How well do first-principles methods describe KTP-type KGeO(PO4)?

Volume: calculated: r2SCAN 12.52 Å³/atom; HSEsol 12.26 Å³/atom | expt.: 12.42 Å³/atom (diffraction)